compound, symmetry, system, method, remark, result, measured
scheelite hafnium germanate, -, "Cr substituting for Ge, on 1 of 4 sublattice sites", HISS, -, calculated largest gap near EF 4.709 eV; calculated E_gap (HOMO-LUMO) 4.709 eV; total magnetic moment per cell 2 Bohr magnetons; largest on-site spin moment 1.686 Bohr magnetons, -
monoclinic zirconium titanium sulfide (ZrTiS4), No. 12, "Br substituting for S (next to 2 Ti and 1 Zr), on 1 of 24 sublattice sites", rVV10, -, calculated largest gap near EF 0.510 eV; calculated E_gap (HOMO-LUMO) 0.000 eV, -
CdZn3Se2Te2, Amm2, "Al substituting for Zn (site 1 of 2), 8.33% Al", optB86b-vdW, -, calculated largest gap near EF 0.451 eV; calculated E_gap (HOMO-LUMO) 0.000 eV, -
CeFe4B4, P42/n, "Os substituting for Fe, 12.5% Os", hybrid DFT (HSE06), -, calculated largest gap near EF 0.640 eV; calculated E_gap (HOMO-LUMO) 0.640 eV, -
orthorhombic lanthanum iron oxide (La3FeO6), No. 36, -, PBE0, -, calculated largest gap near EF 5.039 eV; calculated E_gap (HOMO-LUMO) 5.039 eV; largest on-site spin moment 3.740 Bohr magnetons, -
tetragonal Na2CrO4 (sodium chromate), No. 121, -, DFT (LDA), -, calculated largest gap near EF 2.912 eV; calculated E_gap (HOMO-LUMO) 2.912 eV, -
cubic intermetallic ZrFeZn4, No. 216, -, hybrid DFT (HSE06), -, calculated largest gap near EF 0.392 eV; calculated E_gap (HOMO-LUMO) 0.392 eV, -
minium (red lead), -, "Zr substituting for Pb (6-fold site), on 1 of 12 sublattice sites", DFT (r2SCAN), -, calculated largest gap near EF 1.608 eV; calculated E_gap (HOMO-LUMO) 1.608 eV, "undoped Pb3O4 (red lead, P42/mbc): band gap = 2.25 eV"
cubic intermetallic SrCaAgBi, No. 216, -, ωB97X, doubtful, calculated largest gap near EF 4.202 eV; calculated E_gap (HOMO-LUMO) 4.202 eV, -
Th3P4-type hafnium(IV) nitride, -, -, DFT-PBEsol, -, calculated largest gap near EF 1.018 eV; calculated E_gap (HOMO-LUMO) 1.018 eV, "band gap = 1.8 eV (at an unstated temperature, by x-ray absorption and emission)"
orthorhombic lead iron hafnium oxide (PbFe2HfO6), No. 38, "H substituting for O (next to 1 Fe and 1 Hf), 5.56% H doping", HLE16, not the ground state; doubtful, calculated largest gap near EF 1.083 eV, -
ZnTe (zinc telluride), -, "Nb substituting for Zn, on 1 of 16 sublattice sites", hybrid DFT (HSE06), -, calculated largest gap near EF 1.268 eV; total magnetic moment per cell 3 Bohr magnetons; largest on-site spin moment 1.936 Bohr magnetons, undoped ZnTe (F-43m): band gap = 2.3 eV (bulk)
trigonal In3Ga3S2Se4, No. 156, "As substituting for Se (site 1 of 4), on 1 of 12 sublattice sites", HSE06+D3(BJ), -, calculated largest gap near EF 1.202 eV; calculated E_gap (HOMO-LUMO) 0.000 eV, -
rhombohedral KBiSTe, No. 160, -, hybrid DFT (HSE06), -, calculated largest gap near EF 2.018 eV; calculated E_gap (HOMO-LUMO) 2.018 eV, -
monoclinic intermetallic Cs7KCd4Pb4, No. 8, intermediate defect pair, hybrid DFT (HSE06), -, calculated largest gap near EF 0.509 eV; calculated E_gap (HOMO-LUMO) 0.509 eV; pairwise interaction energy ΔE_int (positive = repulsive) -0.010 eV, -
orthorhombic BiO2 (bismuth dioxide), No. 52, "Ge substituting for Bi (site 1 of 2), on 1 of 16 sublattice sites", WC, -, calculated largest gap near EF 0.934 eV; calculated E_gap (HOMO-LUMO) 0.000 eV, "undoped BiO2 (monoclinic, C2/c): optical gap = 2.0 eV (powder, UV-Vis diffuse reflectance)"